[PBEsol] Al3PAs2 (space group I-4m2, No. 119), uniaxial strain ε = +2.25% along [100]: calculated smallest direct gap = 1.574 eV
[PET-MAD-S 1.6 (machine-learned potential)] hafnium silicate (space group F-43m, No. 216), (001)-plane biaxial strain: -0.75%: volume = 22.8 Å^3/atom; vs measured: unstrained HfSiO4 (I41/amd): volume 10.73 Å³/atom (diffraction)
[PBE+D4] In2B5P2Sb5 (space group Cm, No. 8): density of electronic states g(E) within roughly 0.4 eV on either side of the Fermi level = 0.230 states/eV per atom
[PBE] HfZr3O8 (space group P-4m2, No. 115): enthalpy of formation = -3.39 eV/atom
[PBEsol] CdSn2ZnO4 (space group Pmm2, No. 25): enthalpy of formation = -1.13 eV/atom
[PBEsol0] Cs2Pb2Cl3IBr2 (space group Pmm2), +2% biaxial strain in the (001) plane: calculated electronic band gap = 2.95 eV
[PBE] K4SnS4 (space group P-43m, No. 215): calculated electronic band gap = 1.81 eV
[PBEsol] Zn6GaAl3O12 (space group Cm, No. 8), (001)-plane biaxial strain: +2%: harmonic mean of the directional hole effective masses = 1.233 m_0, strain energy per atom = 5.738 meV per atom, avg. in-plane stress (+ = tension) = 4.559 GPa
[rev-vdW-DF2] NbSnC2 (space group P-3m1, No. 164) (remark: doubtful: it includes the strain energy of another functional's geometry): enthalpy of formation = 0.57 eV/atom
[PBEsol] Au4In7Bi (space group Amm2, No. 38), +2.4% (100) biaxial strain, out-of-plane dimension fixed: density of electronic states g(E) within roughly 0.4 eV on either side of the Fermi level = 0.375 states/eV per atom
[PBEsol] Ge2BiSb3Te8 (space group Cm, No. 8), uniaxial strain ε = -3% along [010]: length of lattice vector a = 26.57 Å, b-axis lattice constant = 4.122 Å, lattice constant c = 7.468 Å, density = 7.111 g cm⁻³, average nearest-neighbour interatomic distance = 2.956 Å, shortest bond length from Sb to its first coordination sphere = 2.971 Å
[r2SCAN] CdCu4O5 (space group I-4m2, No. 119): calculated electronic band gap = 0.00 eV
[HSE06] CsCl-type cesium bromide: calculated smallest direct gap = 5.434 eV; vs measured: band gap 7.5 eV (mean value)
[LDA+U] titanium orthosilicate (space group F-43m, No. 216), (001)-plane biaxial strain: -1.5%: volume = 20.4 Å^3/atom
[PBEsol] gamma-silicon nitride (space group Fd-3m, No. 227), 4.5 GPa (remark: without LO-TO splitting): highest phonon wavenumber at q = 0 (without LO–TO splitting) = 973 cm-1; vs measured: Si3N4 (P63/m) at ambient pressure: highest zone-centre phonon 1047 cm⁻¹ (Raman)
[PBEsol] Cr2CN (space group R-3m, No. 166), ↑↓↑↓ spin stacking of (0001) planes: density = 6.398 g cm⁻³, average nearest-neighbour interatomic distance = 2.024 Å
[PBE] Li3Ca2Ni (space group P63/mmc): length of lattice vector a = 5.589 Å, lattice constant c = 9.693 Å
[PBEsol] Co3Ag2Cu (space group P3m1, No. 156) (remark: doubtful: it includes the strain energy of another functional's geometry): enthalpy of formation = 0.30 eV/atom
[optB86b-vdW] GeSi3C3Sn (space group P3m1), at 4.5 GPa: density of electronic states g(E) within roughly 0.2 eV on either side of the Fermi level = 0.226 states/eV per atom
[WC] Sc5InN6 (space group C2/m, No. 12), +1% (100) biaxial strain, out-of-plane dimension fixed: strain energy per atom = 3.563 meV per atom, avg. in-plane stress (+ = tension) = 4.870 GPa
[PET-OMat-S (machine-learned potential)] TiWO5 (space group Pmn2_1, No. 31), (100)-plane biaxial strain: +0.75%: volume = 13.7 Å^3/atom
[Stillinger-Weber (force field)] Cd2SSe (space group P3m1, No. 156), uniaxial strain ε = -0.75% along [0001] (remark: without LO-TO splitting): highest phonon wavenumber at q = 0 (without LO–TO splitting) = 364 cm-1
[HSE06@PBE] tantalum pentoxide (space group Pmmn, No. 59), 10 GPa: calculated smallest direct gap = 4.607 eV; vs measured: Ta2O5 (Amm2) at ambient pressure: band gap 4.0 eV (powder, diffuse reflectance)
[PBEsol] Ta2NbSi6 (space group C222, No. 21), (001)-plane biaxial strain: +2%: first-shell Nb bond distance (max.) = 2.872 Å, strain perpendicular to the (001) plane = -0.654 %